Q: What does HSE06 give for pucherite (BiVO4)?
A: The a-axis length is 5.015 Å, the unit cell dimension b is 12.03 Å, the cell length c is 5.348 Å, the density is 6.671 g/cm³, the average nearest-neighbor distance ⟨d_NN⟩ is 1.801 Å and the smallest interatomic separation is 1.647 Å.
In the lab, BiVO4 (Pbcn) shows a = 5.052, b = 12.003, c = 5.328 Å (diffraction, on the paper's own axes) and a density of 6.63 g/cm³ (pucherite, calculated from unit cell, X-ray).

Q: What does rVV10 give for a two-dimensional (2D) nanosheet of VPtSe4 (space group No. 12) (number of layers: 2) (remark: doubtful: the gap is so narrow that the bands may be crossed or inverted)?
A: The calculated band gap E_g is 0.02 eV.

Task: estimate the PBEsol result for H substituting for O (site 2 of 3) in Ag6Mo2O7F3Cl (space group P3m1) (1 in 14).
Answer: substitution energy 3.06 eV

Task: estimate the HSE06 result for a (100)-oriented surface of KCdAs (space group No. 129) (11.3 Å thick).
Answer: surface formation energy 0.43 J/m²

Q: What does HSE06 give for Y3Pt2AuZn3 (space group No. 189)?
A: The calculated band gap E_g is 0.00 eV.

Task: estimate the BEEF-vdW result for a (001)-oriented surface of TaRu2 (space group No. 141) (6.0 Å thick).
Answer: E_vac − E_F 5.06 eV

Q: What does SCAN0 give for a neutral selenium vacancy defect (VSe) (site 3 of 4) in CdHg4SSe4 (space group No. 44) (30-atom supercell)?
A: The calculated largest energy gap near the Fermi level is 1.767 eV and the calculated E_LUMO − E_HOMO is 1.767 eV.

Q: What does BEEF-vdW give for a neutral Rh vacancy (site 3 of 3) in Ir2Rh3 (space group P-1) (30-atom cell, Rh-rich) (remark: doubtful: it includes the strain energy of another functional's geometry)?
A: The ΔE_f is 1.50 eV.

Task: estimate the PBEsol result for PdGaF6 (space group No. 2) (remark: without LO-TO splitting).
Answer: maximum zone-center phonon frequency (no LO-TO splitting) 584 1/cm

Task: estimate the PET-OMat-S (machine-learned potential) result for CsAgRuBrCl5 (space group No. 1).
Answer: arithmetic mean of the Voigt and Reuss shear moduli 3.11 GPa, aggregate Young's modulus Y (VRH) 8.49 GPa, highest Γ-point phonon frequency of the simulation cell 305.3 1/cm, CsAgRuCl6–CsAgRuBr6 mixing energy (P312 endmembers as reference) -0.986 meV/atom, ν (Hill average) 0.364 and polycrystalline longitudinal sound velocity 2.132 km/s

Task: estimate the r2SCAN result for chlorine at the sulfur position (ClS) in rocksalt YS (space group No. 225) (1-in-16 replacement).
Answer: average DOS within approximately ±0.4 eV of the Fermi level 0.457 states/eV per atom

Task: estimate the PBEsol result for Co2BiO6 (space group No. 162).
Answer: net spin moment 0.18 μB/atom

Q: What does r2SCAN give for neutral gallium on the iridium site (GaIr) in Mn2IrCo3Ga2 (space group No. 115) (32-atom supercell)?
A: The mean outward relaxation of the nearest neighbours around the defect is 0.040 Å and the greatest distance moved by any host atom is 0.057 Å.

Q: What does BEEF-vdW give for a (110)-oriented surface of YZr4Ru5 (space group No. 123) (9.2 Å thick) (remark: doubtful: it includes the strain energy of another functional's geometry)?
A: The surface formation energy is 2.11 J/m².

Q: What does r2SCAN give for In2Ga6As2Bi3Sb3 (space group No. 5)?
A: The volume is 29.9 Å³/atom.

Q: What does r2SCAN give for a neutral lead vacancy defect (VPb) (site 2 of 2) in LiFePb2O6 (space group No. 146) (40-site supercell, all Δμ = 0 relative to the elemental phases) (remark: doubtful)?
A: The ΔE_f is 3.09 eV.